First-principles data

Compound & Symmetry & System & Theory & Remark & Result & experiment \\
\hline
monoclinic InI (indium iodide) & C2/c, No. 15 & substitutional Cd impurity at the In site ($\mathrm{Cd_{In}}$), 1/14 substitution & r2SCAN & - & substitution energy 0.9 eV & - \\
monoclinic Al$_4$Ga$_4$InN$_{10}$Y & Pm, No. 6 & - & r2SCAN & doubtful: it includes the strain energy of another functional's geometry & formation energy -0.7 eV per atom & - \\
rhombohedral Ti$_2$Ta$_2$C$_3$ (titanium tantalum carbide) & R3m, No. 160 & neutral C vacancy ($\mathrm{V_{C}}$) (site 2 of 3), cell size N$_{atoms}$ = 28 & PBE & doubtful: the average over energy may be far from the value at the Fermi level itself, and can even change the other way & density of states within about 0.4 eV of the Fermi level 0.573 states/eV per atom & - \\
rhombohedral AgSnSe$_2$ (silver tin selenide) & R$\bar{3}$m, No. 166 & neutral Se vacancy ($\mathrm{V_{Se}}$), cell size N$_{atoms}$ = 28 & PBE & - & mean outward shift of the defect site's first shell of neighbours 0.085 Å; largest shift of a host atom 0.117 Å & - \\
tetragonal Ba$_2$AlTaO$_6$ (barium aluminum tantalum oxide) & P4/mmm, No. 123 & substitutional Cd impurity at the Al site ($\mathrm{Cd_{Al}}$), 1/4 substitution & PBE & doubtful & net spin moment of the cell 1 μB; largest spin moment on one atom 0.167 μB & - \\
RbLaTiO4 & I4mm & N substituting for O (5-fold site), 1 in 20 & PBEsol & - & net spin moment of the cell 1 μB; largest spin moment on one atom 0.547 μB & - \\
(100)-oriented monoclinic GeMgO$_3$ surface & C2/m, No. 12 & 5.3 Å slab & PBEsol & - & mean distance to the nearest neighbour 1.862 Å; distance between the film's outermost nuclei 3.998 Å; shortest distance between two atoms 1.755 Å & - \\
orthorhombic VNbS$_4$ (vanadium niobium sulfide) & Cmmm, No. 65 & (010) face, 16.6 Å slab & PBE & - & work function 5.4 eV & - \\
TiMoN2 & P-3m1 & (10-10) surface, 5.0 Å film & PBE & - & work function 4.3 eV & - \\
TiO$_2$ (titanium oxide) & - & thin film exposing the (110) face, t ≈ 10 Å, outermost O atoms replaced with S & PBEsol & - & net magnetic moment 0.0 μB per atom & - \\
WP & - & (11-20) film, about 10 Å thick & PBEsol & - & density of states within about 0.2 eV of the Fermi level 0.721 states/eV per atom & - \\
rhombohedral C$_2$Ge$_2$Si$_3$Sn & R3m, No. 160 & - & r2SCAN & - & density of states within about 0.4 eV of the Fermi level 0.109 states/eV per atom & - \\
CdP2 & Pna21 & - & r2SCAN & - & lattice constant a 9.936 Å; lattice constant b 5.429 Å; lattice constant c 5.193 Å; density 4.134 g/cm³; mean distance to the nearest neighbour 2.295 Å; shortest distance between two atoms 2.166 Å & a = 9.9, b = 5.408, c = 5.171 Å (diffraction, on the paper's own axes), density = 4.19 g/cm³ (α, single crystal, directly measured density) \\
tetragonal NiAl intermetallic & P4/mmm, No. 123 & substitutional Co impurity at the Ni site ($\mathrm{Co_{Ni}}$), (001)-oriented, in-plane biaxial strain of -1%, 1 of 16 sites doped & PBE & - & lattice constant a 2.864 Å; lattice constant c 2.928 Å; mean distance from the doped site to its 8 nearest neighbours 2.491 Å; change in volume per atom -0.205 % & - \\
M'-type O$_4$TaY & - & substitutional N impurity at the O site ($\mathrm{N_{O}}$) (4-fold site), dopant: N, 12.5% & r2SCAN & - & calculated widest gap near the Fermi level 2.272 eV; calculated gap between filled and empty levels 0.719 eV & O4TaY (P2/c): optical gap = 5.1 eV (at an unstated temperature, from absorption and luminescence, on a powder) \\
rhombohedral Ni$_3$S$_2$ (nickel sulfide) & R32, No. 155 & (0001) face, 7.1 Å slab & PBE & - & surface energy 1.2 J/m² & - \\